Computed values

| crystal | space group | system | experimental value | functional | remark | cell volume per atom [A^3/atom] |
|---|---|---|---|---|---|---|
| InGa3Sb4 | P3m1 | +1.5% biaxial strain in the (0001) plane | - | PBEsol+D3(BJ) | - | 30 |
| InP | - | -1.5% uniaxial deformation along [110] | unstrained InP (F-43m): volume = 25.03 Å³/atom (diffraction) | optB88-vdW | - | 27 |
| InB2P3 | P3m1, no. 156 | at p = 8 GPa | - | DFT-PBE | - | 14 |
| Ti3Bi | P6_3/mmc, no. 194 | - | - | DFT-r2SCAN | - | 19 |
| Co2FeAl | Cmmm | - | - | DFT-PBEsol | - | 11 |
| TaNbW2 | P2/m | -1% biaxial strain in the (001) plane | - | MACE-MPA-0 (machine-learned potential) | - | 17 |
| FeZn5Te6 | P3m1, no. 156 | - | - | DFT-PBEsol | - | 29 |
| InAlO3 | R32 | +2.25% uniaxial strain along [1-100] | - | DFT-PBEsol | - | 11 |
| Sb2FeNiS2 | Pm, no. 6 | - | - | DFT-PBE | doubtful | 18 |
| Co3PdSi4 | R3, no. 146 | +1.5% uniaxial deformation along [0001] | - | DFT-r2SCAN | - | 11 |
| ZrSiO4 | P2_12_12, no. 18 | - | ZrSiO4 (I41/amd): volume = 10.93 Å³/atom (diffraction) | SevenNet-l3i5 (machine-learned potential) | - | 10 |
| CuZr | Cm, no. 8 | - | - | DFT-r2SCAN | - | 17 |
| Bi | P4/nmm, no. 129 | at p = 0.5 GPa | Bi (R-3m) at ambient pressure: volume = 34.99 Å³/atom (4 K, diffraction) | SCAN | doubtful | 34 |
| cubic SnTe | - | under biaxial strain of +2% in the (001) plane | unstrained SnTe (Fm-3m): volume = 31.55 Å³/atom (diffraction) | LAK | - | 36 |
| SrSnS3 | Amm2, no. 38 | - | - | DFT-PBE | - | 26 |
| Pb3HfTi2O9 | P4mm, no. 99 | - | - | DFT-PBE | - | 14 |